r2SCAN+U+rVV10 gives C₄H₄Mn₃O₁₀P₂ (P1̄, triclinic) a volume of 10.7 Å³ per atom. Experiment gives C4H4Mn3O10P2 (P-1) a volume of 10.93 Å³/atom (293 K, diffraction).
r²SCAN gives Ba₂NF (Fd3̄m, cubic) a volume of 22.9 Å³ per atom.
r2SCAN+U predicts that GaHfMoO6 (P42nm) has a volume of 11.2 Å³ per atom.
r²SCAN gives Ag5ZnAl (Cmcm) a volume of 17.1 Å³ per atom.
r²SCAN gives MnIr2Al3 (P4/mmm) a volume of 13.6 Å³ per atom.
r²SCAN gives RbAg₂F₆ (P4/mmm, tetragonal) a volume of 16.7 Å³ per atom.
r²SCAN gives SmBiW2O9 (Pnma) a volume of 14.2 Å³ per atom. When it is measured, the volume is 14.09 Å³/atom (293 K, diffraction).
r2SCAN+rVV10 gives Sr(NH3)2I2 (C2/m) a volume of 19.6 Å³ per atom.
r²SCAN gives Sr₂Ca₃Ga₂ (C2/m, monoclinic) a volume of 35.7 Å³ per atom.
r²SCAN predicts that Ba2Pd3InGa4 (P-4m2) has a volume of 22.3 Å³ per atom.
r2SCAN+U predicts that Cs₂TlUCl₈ (P2/m, monoclinic) has a volume of 39.3 Å³ per atom.
r2SCAN+U predicts that AgW(PO₄)₂ (C2/m, monoclinic) has a volume of 14.3 Å³ per atom.
r²SCAN predicts that BaMnIrAs2 (I-4m2) has a volume of 21.6 Å³ per atom.
r²SCAN predicts that UPd₂Ge₂ (I4/mmm, tetragonal) has a volume of 18.5 Å³ per atom.
r²SCAN gives LiPd₃Ga (Cmcm, orthorhombic) a volume of 13.8 Å³ per atom.
r²SCAN gives Sr₂MgGa₃Sn₄ (P4̄m2, tetragonal) a volume of 26.8 Å³ per atom.